First-principles data

r²SCAN with the gap of HSE06, with independent particles gives Zn5MgCs4Te8 in #23 an optical constant k of the film at 248 nm of 1.59 and a film refractive index at 248 nm of 2.79.
r²SCAN+rVV10 gives Be2PF in #166 a calculated direct band gap of 3.21 eV.
r²SCAN predicts that Ta2LuN2 in #166 has a ρ of 14.35 g cm⁻³, an energy relative to the most stable decomposition products of 63 meV atom⁻¹, a cohesive energy per atom of 7.35 eV/atom and a total DOS at the Fermi energy of 0.31 per eV per atom.
HSE06 with independent particles predicts that SnSe in #186 (wavelength: 248) has a HSE06 absorption coefficient at 248 nm of 73.04 per μm and a HSE06 high-frequency dielectric constant in the independent-particle approximation of 5.96. As measured, SnSe (Pnma) has an electronic permittivity of 16 (single crystal, along c, 295 K, far-infrared reflectance).